Computed values

In experiments on Cu2GeS3 (Cc) at ambient pressure, the band gap is 1.59 eV (exciton photoluminescence). Within HSE06 hybrid DFT, Cu2GeS3 (space group Imm2) (pressurized to 10 GPa) is found to have a computed minimum direct energy gap of 1.015 eV.